First-principles data

With r2SCAN, we obtain for BaRhSi in P2_13 a B0 of 73 GPa. With r2SCAN+rVV10, we obtain for CsRbTe in F-43m a B0 of 13 GPa. Calculations on Ti4Al3Bi in P4/nmm with r2SCAN+rVV10 yield a B0 of 68 GPa. With r2SCAN, we obtain for Cs8BaTi2O9 in P-1 a B0 of 27 GPa. Calculations on antiperovskite Mg3SbN with r2SCAN yield a B0 of 86 GPa. With r2SCAN, we obtain for double perovskite Sr2AlSbO6 a B0 of 177 GPa. With r2SCAN+U, we obtain for BeCo2Al6O12 in R-3m a B0 of 217 GPa. With r2SCAN, we obtain for Gd2Te2Se in R-3m a B0 of 19 GPa. Calculations on γ-Cu5Zn8 with r2SCAN yield a B0 of 126 GPa. Experimentally, it has a bulk modulus of 121 GPa (synchrotron powder XRD in a diamond anvil cell to 50 GPa). Calculations on CoPdSn2Te2 in P2_1/c with LDA yield a B0 of 104 GPa. With r2SCAN+U, we obtain for TiGeO3 in R-3 a B0 of 37 GPa. With r2SCAN, we obtain for Lu6Os6Ga16Si in R3m a B0 of 124 GPa. With r2SCAN, we obtain for AgSc23Se24S24 in P1 a B0 of 53 GPa. With r2SCAN+U, we obtain for Lu3Fe5O12 garnet a B0 of 171 GPa. With r2SCAN+rVV10, we obtain for InNb2S4 in R-3m a B0 of 56 GPa. With r2SCAN+rVV10, we obtain for defect chalcopyrite CdGa2Se4 in I-4 a B0 of 41 GPa. Measurements on it find a bulk modulus of 42 GPa (defect chalcopyrite, high-pressure X-ray diffraction). With r2SCAN+D4, we obtain for (C16H17ONTe)(C16H17O2N) in P1 a B0 of 7 GPa. Calculations on Nb8Au3N4 in R3m with r2SCAN yield a B0 of 211 GPa. Calculations on Au2InAl3 in R-3m with r2SCAN yield a B0 of 105 GPa. With PBEsol, we obtain for Zr3C2As2 in R-3m a B0 of 165 GPa. With r2SCAN+rVV10, we obtain for Rh2Ge3Te3 in R-3 a B0 of 100 GPa. With r2SCAN, we obtain for BaZrN2 in P4/nmm a B0 of 108 GPa. Calculations on beta-NaFeO2-type MgSnN2 with r2SCAN yield a B0 of 133 GPa. Calculations on In2TeSe in P-6m2 with r2SCAN+rVV10 yield a B0 of 25 GPa.